First-principles data

triclinic PtS4Se2Te2Zr3 (P1) by HSE06+D3(BJ) -> calculated min. direct gap 0.945 eV, hole effective mass (harmonic mean over directions) 0.335 mₑ
tetragonal Al2Ni2TaV (P-4m2) by LDA (remark: without LO-TO splitting) -> highest phonon wavenumber at q = 0 (without LO–TO splitting) 376 cm⁻¹
tetragonal AgAuIr2Sn8 (I4/mmm) by HISS -> electronic density of states near the Fermi level (within about 0.4 eV) 0.340 states/eV per atom, largest normal-mode wavenumber at the simulation cell's Brillouin-zone center 175.3 cm⁻¹, alloy formation enthalpy from the P4/mmm parent compounds IrAuSn4 and IrAgSn4 1.138 meV atom⁻¹
monoclinic NaSSe2Tl (Cm) by HSE06 -> calculated min. direct gap 1.786 eV
rhombohedral LiO6Sc2Ta (R3), +2.25% equibiaxial strain in (0001), other strain components zero by MACE-MPA-0 (machine-learned potential) -> strain energy per atom 10.90 meV atom⁻¹, half-trace of the in-plane stress tensor (compression negative) 6.306 GPa
rhombohedral ordered Mg0.6Zn0.4Se (R-3m) by DD-r2SCANH -> calculated band-gap energy 1.8 eV
cubic Cu7V (Fm-3m) by PBEsol+DMFT -> maximum PM-phase persistent d-shell moment 2.906 μB, maximum equal-time d-shell moment 3.200 μB
B19 IrMo (Pmma), -2% (001) biaxial strain by HSEsol+SOC -> calculated band-gap energy 0.0 eV; vs expt.: unstrained IrMo (Pmma): band gap = 0 eV (a metal, no gap)
trigonal SSe2TeTi2 (P3m1) by rMS-RPBEl -> electronic density of states near the Fermi level (within about 0.2 eV) 0.326 states/eV per atom
tetragonal PPd5Si (P4/mmm), at the lattice parameters of Ni5SiP by r2SCAN -> electronic density of states near the Fermi level (within about 0.2 eV) 0.306 states/eV per atom
Li2SrSiS4 (I-42m) by PBEsol -> lowest zone-center optical phonon frequency (negative if imaginary) 108.5 cm⁻¹, average high-frequency dielectric constant 4.859, direction-averaged n(0) 2.204, birefringence (ne − no) -0.003
rhombohedral GaIn4P3Sb2 (R3m), -0.8% (11-20) biaxial strain by r2SCAN -> lowest zone-center optical phonon frequency (negative if imaginary) 28.62 cm⁻¹
hexagonal Ga5Pd (P-62m) by HSE03 (remark: doubtful) -> electronic density of states near the Fermi level (within about 0.2 eV) 0.310 states/eV per atom
Co2NiMgC (P4/mmm) by PBEsol -> average volume per atom 10 Å³/atom
orthorhombic sulphur (Cmcm) by PET-OMat-S+D3(BJ) (machine-learned potential) -> average volume per atom 23 Å³/atom; vs expt.: S (Fddd): volume = 26.15 Å³/atom (293 K, diffraction)
MgB (R-3m) by r2SCAN -> average volume per atom 13 Å³/atom
Sr2BiH2 (I4/mmm) by HSE06 (remark: without LO-TO splitting) -> highest phonon wavenumber at q = 0 (without LO–TO splitting) 927 cm⁻¹
orthorhombic Mg2S3TeZn2 (Cmmm) by PBEsol+D3(BJ) -> ΔHf -0.9 eV atom⁻¹
tetragonal silicon(IV) sulfide, +1.6% equibiaxial strain in (100), other strain components zero by r2SCAN -> calculated band-gap energy 3.6 eV
tetragonal BaGe2NiSn (I4mm) by AM05 -> calculated band-gap energy 0.0 eV
trigonal Al2GaN3 (P3m1), -1% (0001) biaxial strain by r2SCAN -> a-axis lattice constant 3.090 Å, cell parameter along the c axis 7.676 Å, density 4.337 g/cm^3, average nearest-neighbor distance 1.890 Å, distance from gallium to the closest atom in its first coordination shell 1.919 Å, first-shell Ga bond distance (max.) 1.957 Å
trigonal ordered Mg0.5Hg0.5S (P3m1), under uniaxial strain of +0.75% in the [1-100] direction by HSE06 -> average volume per atom 24 Å³/atom
monoclinic Ag2HgS3SeSn (Cm) by PET-MAD-S 1.6 (machine-learned potential) -> lowest zone-center optical phonon frequency (negative if imaginary) 20.95 cm⁻¹
monoclinic CdCu2GeSSe3 (Cm), P = 2 GPa by r2SCAN -> average volume per atom 22 Å³/atom